{"compound": "Na₂Si₂O₅", "space_group": "Ccc2, No. 37", "system": "+0.5% biaxial strain parallel to (001)", "measured": "unstrained Na2Si2O5 (phase not stated): density 2.496 g/cm³", "method": "r2SCAN meta-GGA", "cell parameter a [angstrom]": 6.431, "cell parameter along the b axis [angstrom]": 15.64, "lattice parameter c [angstrom]": 4.926, "ρ_calc [g/cm^3]": 2.441, "average nearest-neighbor distance ⟨d_NN⟩ [angstrom]": 1.764, "shortest O–X distance (X in the first shell) [angstrom]": 1.589}
{"compound": "GeHf2O6", "space_group": "C222", "system": "+1.5% biaxial strain in the (100) plane", "method": "DFT (PBE)", "cell parameter a [angstrom]": 5.915, "cell parameter along the b axis [angstrom]": 10.28, "lattice parameter c [angstrom]": 6.629, "ρ_calc [g/cm^3]": 4.332, "average nearest-neighbor distance ⟨d_NN⟩ [angstrom]": 1.843, "shortest Ge–X distance (X in the first shell) [angstrom]": 1.762}
{"compound": "InGa₄As₂Sb₃", "space_group": "I-4m2, No. 119", "system": "+0.8% biaxial strain parallel to (001)", "method": "DFT (PBEsol)", "cell parameter a [angstrom]": 4.299, "lattice parameter c [angstrom]": 29.76, "ρ_calc [g/cm^3]": 5.486, "average nearest-neighbor distance ⟨d_NN⟩ [angstrom]": 2.582, "shortest Ga–X distance (X in the first shell) [angstrom]": 2.526, "distance from Ga to its farthest first-shell neighbor [angstrom]": 2.636}
{"compound": "CsRbBa₂I₆", "space_group": "P4/mmm, No. 123", "system": "under an applied pressure of 2 GPa", "method": "DFT (PBEsol)", "cell parameter a [angstrom]": 6.391, "lattice parameter c [angstrom]": 12.78, "ρ_calc [g/cm^3]": 3.989, "average nearest-neighbor distance ⟨d_NN⟩ [angstrom]": 3.457, "mean distance d_avg of the 6 nearest atoms from the Ba site [angstrom]": 3.196}
{"compound": "ZrNbRu₂Si₂", "space_group": "Pm, No. 6", "system": "under an applied pressure of 8 GPa", "method": "r2SCAN meta-GGA", "cell parameter a [angstrom]": 6.488, "cell parameter along the b axis [angstrom]": 3.705, "lattice parameter c [angstrom]": 11.07, "ρ_calc [g/cm^3]": 8.284, "average nearest-neighbor distance ⟨d_NN⟩ [angstrom]": 2.512, "shortest Nb–X distance (X in the first shell) [angstrom]": 2.633}
{"compound": "L10 NiFe", "system": "+2.4% biaxial strain parallel to (001)", "measured": "unstrained NiFe (tetrataenite, P4/mmm): a = 2.533, c = 3.582 Å (X-ray diffraction), density 8.28 g/cm³", "method": "DFT (PBEsol)", "cell parameter a [angstrom]": 2.535, "lattice parameter c [angstrom]": 3.457, "ρ_calc [g/cm^3]": 8.560, "average nearest-neighbor distance ⟨d_NN⟩ [angstrom]": 2.490, "shortest Ni–X distance (X in the first shell) [angstrom]": 2.490, "distance from Ni to its farthest first-shell neighbor [angstrom]": 2.535}
{"compound": "MoReS₄", "space_group": "Pm, No. 6", "system": "+3% biaxial strain parallel to (001)", "method": "PBE+D3(BJ)", "cell parameter a [angstrom]": 5.625, "cell parameter along the b axis [angstrom]": 3.208, "lattice parameter c [angstrom]": 6.151, "ρ_calc [g/cm^3]": 6.445, "average nearest-neighbor distance ⟨d_NN⟩ [angstrom]": 2.390, "shortest Mo–X distance (X in the first shell) [angstrom]": 2.401}
{"compound": "Hf₃ZrO₈", "space_group": "Amm2, No. 38", "system": "+1% axial strain in the [001] direction", "method": "r2SCAN meta-GGA", "cell parameter a [angstrom]": 3.569, "cell parameter along the b axis [angstrom]": 7.133, "lattice parameter c [angstrom]": 10.48, "ρ_calc [g/cm^3]": 9.397, "average nearest-neighbor distance ⟨d_NN⟩ [angstrom]": 2.052, "shortest Zr–X distance (X in the first shell) [angstrom]": 2.066}
{"compound": "MgCdW2O8", "space_group": "P2", "system": "+2.4% uniaxial strain along [001]", "method": "r2SCAN meta-GGA", "cell parameter a [angstrom]": 4.821, "cell parameter along the b axis [angstrom]": 5.764, "lattice parameter c [angstrom]": 5.152, "ρ_calc [g/cm^3]": 7.338, "average nearest-neighbor distance ⟨d_NN⟩ [angstrom]": 1.902, "average lateral strain [%]": -0.794}
{"compound": "phenacite-type Ge₃N₄", "system": "+0.5% axial strain in the [1-100] direction", "measured": "unstrained Ge3N4 (phase not stated): density 5.25 g/cm³ (300 K); unstrained Ge3N4 (β, P63/m): a = 8.028, c = 3.077 Å", "method": "DFT (PBEsol)", "cell parameter a [angstrom]": 8.076, "lattice parameter c [angstrom]": 3.081, "ρ_calc [g/cm^3]": 5.248, "average nearest-neighbor distance ⟨d_NN⟩ [angstrom]": 1.837, "shortest Ge–X distance (X in the first shell) [angstrom]": 1.835, "distance from Ge to its farthest first-shell neighbor [angstrom]": 1.851}
{"compound": "WMoSSe3", "space_group": "P3m1", "method": "PBE+D3(BJ)", "cell parameter a [angstrom]": 3.245, "lattice parameter c [angstrom]": 12.57, "ρ_calc [g/cm^3]": 7.948, "average nearest-neighbor distance ⟨d_NN⟩ [angstrom]": 2.490}
{"compound": "GaAlNAs", "space_group": "R3m", "system": "-1% uniaxial strain along [0001]", "method": "DFT (PBE)", "cell parameter a [angstrom]": 3.558, "lattice parameter c [angstrom]": 18.07, "ρ_calc [g/cm^3]": 4.668, "average nearest-neighbor distance ⟨d_NN⟩ [angstrom]": 2.105, "shortest Ga–X distance (X in the first shell) [angstrom]": 1.988, "distance from Ga to its farthest first-shell neighbor [angstrom]": 1.988}
{"compound": "Rh2O3(II)-type Ga₂O₃", "system": "-1.2% biaxial strain parallel to (001)", "measured": "unstrained Ga2O3 (corundum, R-3c): density 6.44 g/cm³ (calculated from unit cell)", "method": "DFT (PBEsol)", "cell parameter a [angstrom]": 7.278, "cell parameter along the b axis [angstrom]": 4.958, "lattice parameter c [angstrom]": 5.173, "ρ_calc [g/cm^3]": 6.671, "average nearest-neighbor distance ⟨d_NN⟩ [angstrom]": 1.936, "shortest Ga–X distance (X in the first shell) [angstrom]": 1.936}
{"compound": "BaSrHfZrO₆", "space_group": "R-3m, No. 166", "system": "+1% axial strain in the [1-100] direction", "method": "DFT (PBEsol)", "cell parameter a [angstrom]": 5.902, "lattice parameter c [angstrom]": 28.63, "ρ_calc [g/cm^3]": 6.856, "average nearest-neighbor distance ⟨d_NN⟩ [angstrom]": 2.241, "shortest O–X distance (X in the first shell) [angstrom]": 2.063, "distance from O to its farthest first-shell neighbor [angstrom]": 2.092}
{"compound": "CuGaSSe", "space_group": "I2₁2₁2₁, No. 24", "method": "DFT (PBE)", "cell parameter a [angstrom]": 5.515, "cell parameter along the b axis [angstrom]": 5.552, "lattice parameter c [angstrom]": 11.01, "ρ_calc [g/cm^3]": 4.815, "average nearest-neighbor distance ⟨d_NN⟩ [angstrom]": 2.359}
{"compound": "ErLa₄V₅", "space_group": "P4/mmm, No. 123", "method": "DFT (PBE)", "cell parameter a [angstrom]": 3.702, "lattice parameter c [angstrom]": 18.48}
{"compound": "TaMo₂N₃", "space_group": "C2/m, No. 12", "system": "under an applied pressure of 7.5 GPa", "method": "DFT (PBE)", "cell parameter a [angstrom]": 5.439, "cell parameter along the b axis [angstrom]": 9.221, "lattice parameter c [angstrom]": 5.192, "ρ_calc [g/cm^3]": 11.21, "average nearest-neighbor distance ⟨d_NN⟩ [angstrom]": 2.125, "mean distance d_avg of the 6 nearest atoms from the Mo site [angstrom]": 2.198}
{"compound": "GeCSi₆", "space_group": "R3, No. 146", "method": "r2SCAN meta-GGA", "cell parameter a [angstrom]": 8.920, "lattice parameter c [angstrom]": 5.599, "ρ_calc [g/cm^3]": 3.268, "average nearest-neighbor distance ⟨d_NN⟩ [angstrom]": 2.134, "shortest C–X distance (X in the first shell) [angstrom]": 2.010, "distance from C to its farthest first-shell neighbor [angstrom]": 2.106}
{"compound": "BaCeO3", "space_group": "Pm-3m", "measured": "BaCeO3 (tetragonal perovskite): density 6.363 g/cm³ (theoretical density)", "method": "r2SCAN meta-GGA", "cell parameter a [angstrom]": 4.441, "ρ_calc [g/cm^3]": 6.168, "average nearest-neighbor distance ⟨d_NN⟩ [angstrom]": 2.405}
{"compound": "HfZrSnS6", "space_group": "P3m1", "system": "-1% biaxial strain in the (0001) plane", "method": "PBE+D3(BJ)", "cell parameter a [angstrom]": 3.595, "lattice parameter c [angstrom]": 17.36, "ρ_calc [g/cm^3]": 4.962, "average nearest-neighbor distance ⟨d_NN⟩ [angstrom]": 2.549, "shortest Zr–X distance (X in the first shell) [angstrom]": 2.549, "distance from Zr to its farthest first-shell neighbor [angstrom]": 2.550}
{"compound": "Zr₂TiN₃", "space_group": "P2₁/m, No. 11", "system": "-1% biaxial strain parallel to (010)", "method": "DFT (PBEsol)", "cell parameter a [angstrom]": 5.393, "cell parameter along the b axis [angstrom]": 3.172, "lattice parameter c [angstrom]": 7.622, "ρ_calc [g/cm^3]": 6.936, "average nearest-neighbor distance ⟨d_NN⟩ [angstrom]": 2.164, "shortest Ti–X distance (X in the first shell) [angstrom]": 2.115}
{"compound": "In₅GaAs₆", "space_group": "Cm, No. 8", "system": "+2.4% biaxial strain parallel to (001)", "method": "r2SCAN meta-GGA", "cell parameter a [angstrom]": 22.39, "cell parameter along the b axis [angstrom]": 4.373, "lattice parameter c [angstrom]": 7.330, "ρ_calc [g/cm^3]": 5.312, "average nearest-neighbor distance ⟨d_NN⟩ [angstrom]": 2.599, "shortest In–X distance (X in the first shell) [angstrom]": 2.627}
{"compound": "CuInSnO₄", "space_group": "Pmc2₁, No. 26", "method": "r2SCAN meta-GGA", "cell parameter a [angstrom]": 3.188, "cell parameter along the b axis [angstrom]": 9.771, "lattice parameter c [angstrom]": 5.395, "ρ_calc [g/cm^3]": 7.134, "average nearest-neighbor distance ⟨d_NN⟩ [angstrom]": 2.106, "shortest Cu–X distance (X in the first shell) [angstrom]": 2.183}
{"compound": "VCoSi", "space_group": "Pnma, No. 62", "system": "+1.5% biaxial strain parallel to (001)", "measured": "VCoSi (Pnma): a = 5.941 Å (powder, Guinier X-ray diffraction, on the paper's own axes)", "method": "DFT (PBEsol)", "cell parameter a [angstrom]": 5.980, "cell parameter along the b axis [angstrom]": 3.573, "lattice parameter c [angstrom]": 6.677, "ρ_calc [g/cm^3]": 6.424, "average nearest-neighbor distance ⟨d_NN⟩ [angstrom]": 2.319, "shortest Co–X distance (X in the first shell) [angstrom]": 2.231}